Calculated properties

With PBE+D3, we obtain for TaNbO5 in Cm a calculated band gap of 2.2 eV.

With HSE06, we obtain for the copper aluminum telluride CuAlTe<sub>2</sub> in I-42d, no. 122 a calculated band gap of 2.3 eV. Measurements on CuAlTe2 (I-42d) find a band gap of 2.06 eV.

Calculations on the lanthanum actinium aluminum oxide LaAcAl<sub>2</sub>O<sub>6</sub> in P4/mmm, no. 123 with HSE06 yield a calculated band gap of 5.2 eV.

With HSE06, we obtain for the magnesium molybdenum oxide MgMoO<sub>4</sub> in Cmcm, no. 63 a calculated band gap of 5.4 eV. Experiment gives MgMoO4 (C2/m) an optical gap of 4.97 eV (the energy at which the edge's Urbach tails converge, from 100 to 500 K, by optical absorption, on a single crystal).

With rev-vdW-DF2, we obtain for the gallium chloride GaCl<sub>3</sub> in R-3c, no. 167 a calculated band gap of 1.6 eV.

Calculations on rhombohedral BaTiO<sub>3</sub> with GW (G0W0 from r2SCAN) yield a calculated band gap of 4.2 eV. Measurements on BaTiO3 (P4mm) find a band gap of 3.1 eV (bulk).

Calculations on LuOI in P4/nmm with DD-r2SCANH with spin-orbit coupling yield a calculated band gap of 4.8 eV.

With r²SCAN, we obtain for Zr2VO5(PO4) in C2/m a calculated band gap of 3.4 eV.

With r²SCAN, we obtain for the cesium thallium aluminum fluoride Cs<sub>2</sub>TlAlF<sub>6</sub> in Fm-3m, no. 225 a calculated band gap of 6.1 eV.

Calculations on the lead fluoride PbF<sub>2</sub> in P-62c, no. 190 with r²SCAN yield a calculated band gap of 4.4 eV. Experimentally, PbF2 (CaF2 type, Fm-3m) has a band gap of 5.0 eV (approximate).

With r²SCAN, we obtain for Li<sub>6</sub>PCl<sub>3</sub> in C2/m, no. 12 a calculated band gap of 2.6 eV.

Calculations on the rubidium tin arsenide RbSn<sub>3</sub>As<sub>3</sub> in Pnma, no. 62 with HSE06 yield a calculated band gap of 1.0 eV.

Calculations on the sodium lithium gallium sulfide NaLiGa<sub>2</sub>S<sub>4</sub> in I-4, no. 82 with HSE06 yield a calculated band gap of 4.0 eV.

Calculations on Rb2KTlCl4 in R3m with HSE06 yield a calculated band gap of 5.5 eV.

With HSE06, we obtain for the rubidium calcium lutetium fluoride Rb<sub>7</sub>CaLu<sub>6</sub>F<sub>27</sub> in Immm, no. 71 a calculated band gap of 8.1 eV.

With r²SCAN, we obtain for the K-Yb-In compound KYbIn<sub>5</sub> in P4/mmm, no. 123 a calculated band gap of 0.0 eV.

Calculations on wurtzite-stannite Cu<sub>2</sub>CdGeS<sub>4</sub> in Pmn2<sub>1</sub>, no. 31 with DD-r2SCANH with spin-orbit coupling yield a calculated band gap of 1.7 eV. When it is measured, the band gap is 2.05 eV (orthorhombic wurtzite-like, quoted from earlier experiment).

Calculations on NaBO<sub>2</sub> in Pnma, no. 62 with HSE06 yield a calculated band gap of 6.0 eV.

Calculations on the Zr-Pb compound ZrPb in P4/mmm, no. 123 with r²SCAN yield a calculated band gap of 0.0 eV.

With DD-r2SCANH with spin-orbit coupling, we obtain for CsAsTeO<sub>6</sub> in P312, no. 149 a calculated band gap of 6.7 eV.

Calculations on RbLiMg2Te3 in P3m1 with HSE06 yield a calculated band gap of 2.5 eV.

With HSE06, we obtain for the mercury zinc arsenide HgZnAs<sub>4</sub> in F222, no. 22 a calculated band gap of 0.3 eV.

With HSE06, we obtain for B<sub>2</sub>O<sub>3</sub>-I a calculated band gap of 8.5 eV. Experimentally, it has a band gap of 9.0 eV (α, hexagonal).

Calculations on SrSiH<sub>6</sub> in R-3m, no. 166 with rev-vdW-DF2 yield a calculated band gap of 1.9 eV.

With HSE06, we obtain for InSeBr in P3m1, no. 156 a calculated band gap of 2.3 eV.

Calculations on the strontium zinc indium phosphide SrZnInP<sub>2</sub> in R-3m, no. 166 with HSE06 yield a calculated band gap of 1.4 eV.

Calculations on the silver aluminum sulfide AgAlS<sub>2</sub> in P-4m2, no. 115 with HSE06 yield a calculated band gap of 2.7 eV. Measurements on AgAlS2 (I-42d) find a band gap of 3.13 eV (single crystal, room-temperature gap).

Calculations on tetragonal Zn<sub>2</sub>TiO<sub>4</sub> with DD-r2SCANH with spin-orbit coupling yield a calculated band gap of 4.8 eV. In experiments on Zn2TiO4 (cubic inverse spinel, Fd-3m), the optical gap is 3.56 eV (direct Tauc plot, phase assigned within multiphase powder, diffuse reflectance Tauc plot).

Calculations on Y2Nb3Ge4 in P21/c with r²SCAN yield a calculated band gap of 0.0 eV.

Calculations on TlSe-type TlInS<sub>2</sub> with HSE06 yield a calculated band gap of 1.5 eV. In the lab, TlInS2 (monoclinic layered, C2/c) shows a band gap of 2.23 eV (300 K, optical measurements).

With DD-r2SCANH with spin-orbit coupling, we obtain for RbIO3 in Cc a calculated band gap of 6.2 eV. In the lab, RbIO3 (R3m) shows an optical gap of 4.0 eV (at an unstated temperature).

Calculations on the cesium gadolinium sulfide CsGdS<sub>4</sub> in P4/nbm, no. 125 with r2SCAN+rVV10 yield a calculated band gap of 1.4 eV.